Calculated properties

Crystal, Space group, System, Theory, Remark, Result, experiment
tetragonal silver thiogallate, -, -, LDA, -, volume 20 Å³/atom, volume = 21.30 Å³/atom (diffraction)
Li2O, P42/mnm, +0.75% uniaxial strain along [100], GGA-PBEsol, -, volume 9 Å³/atom, unstrained Li2O (Fm-3m): volume = 8.23 Å³/atom (diffraction)
Ag2CdSiO4, I-42m, -, r²SCAN, -, formation energy -1.5 eV/atom, -
rhombohedral barium strontium telluride (Ba4SrTe5), "R-3m, rhombohedral", +1.2% uniaxial strain along [0001], r²SCAN, -, "energy relative to the unstrained cell 0.658 meV/atom; uniaxial stress, positive in tension 0.417 GPa", -
SbRhF6, R-3, -, GW (G₀W₀@r2SCAN), -, calculated band gap 3.4 eV, -
Cu2NbAs2, P-3m1, -, SG4, without LO-TO splitting, highest zone-center phonon 243 cm-1, -
trigonal SiGe4C, "P3m1, trigonal", +0.75% uniaxial strain along [1-100], LDA, -, lowest optical phonon at the zone centre (negative if imaginary) 67.73 cm⁻¹, -
rhombohedral calcium scandium bismuth oxide (Ca2ScBiO6), "R-3, rhombohedral", -, optPBE-vdW, without LO-TO splitting, highest zone-center phonon 643 cm-1, -
InGaNBi, Pm, -, r²SCAN, -, formation energy 0.0 eV/atom, -
β-gallium(III) oxide, -, +1% biaxial strain in the (001) plane, B3PW91, -, calculated smallest direct gap 4.274 eV, "unstrained Ga2O3 (β, C2/m): smallest direct gap = 4.9 eV (ARPES)"
rhombohedral Ga3Al2P2Sb3, "R3m, rhombohedral", -, rMS-RPBEl, doubtful: it includes the strain energy of another functional's geometry, formation energy -0.3 eV/atom, -
tetragonal Ga2MoWO8F2, "P-4m2, tetragonal", -, mBJ, -, calculated band gap 4.3 eV, -
triclinic TlHSe, "P-1, triclinic", -, LDA, doubtful: it relaxed to a cell whose proportions differ from the given one's by over 8%; without LO-TO splitting, highest zone-center phonon 4218 cm-1, -
orthorhombic Ag-Pt compound Ag5Pt, "Cmmm, orthorhombic", -, HSE, -, volume 17 Å³/atom, -
TaMo3S4Se2Te2, P3m1, -, r2SCAN+D3(BJ), without LO-TO splitting, highest zone-center phonon 444 cm-1, -
rhombohedral yttrium gallium aluminum nitride (Y2Ga2AlN5), "R-3m, rhombohedral", -, r2SCAN+rVV10, -, hole mass (harmonic mean over directions) 0.503 m_e, -
cubic Lu-Pd-Sn compound LuPd2Sn, "Fm-3m, cubic", +0.75% shear strain between [001] and [110], r²SCAN, without LO-TO splitting, highest zone-center phonon 137 cm-1, -
orthorhombic Ga5PAs3Sb, "Imm2, orthorhombic", -, SCAN+rVV10, -, volume 23 Å³/atom, -
trigonal Co-Pt compound Co2Pt, "P-3m1, trigonal", -, HSE, -, calculated band gap 0.0 eV, -
tetragonal potassium calcium fluoride (K3Ca2F7), "I4/mmm, tetragonal", -, optB88-vdW, -, volume 18 Å³/atom, -
marcasite FeS2, Pnnm, at 2 GPa, r²SCAN, -, shear modulus (Hill average) 140.1 GPa; Young's modulus (Hill average) 327.9 GPa; Poisson's ratio (Hill average) 0.170; longitudinal speed of sound in a polycrystal 8.405 km/s; transverse speed of sound in a polycrystal 5.298 km/s, "FeS2 (pyrite, Pa-3) at ambient pressure: shear modulus = 132.5 GPa (isotropic polycrystalline average), Young's modulus = 286.8 GPa (298 K, average value), Poisson's ratio = 0.16 (isotropic mean value for mineral), longitudinal speed of sound = 7.9 km/s, transverse speed of sound = 5.18 km/s (isotropic polycrystalline average)"
TiPd5Sb, P4/mmm, -, SG4, -, density of states within about 0.2 eV of the Fermi level 0.587 states/eV per atom, -
Ru4NiAl5, P4/mmm, -, optB88-vdW, -, volume 13 Å³/atom, -
cubic SrGeF6 (strontium hexafluorogermanate), "Fm-3m, cubic", -, r²SCAN, without LO-TO splitting, highest zone-center phonon 661 cm-1, -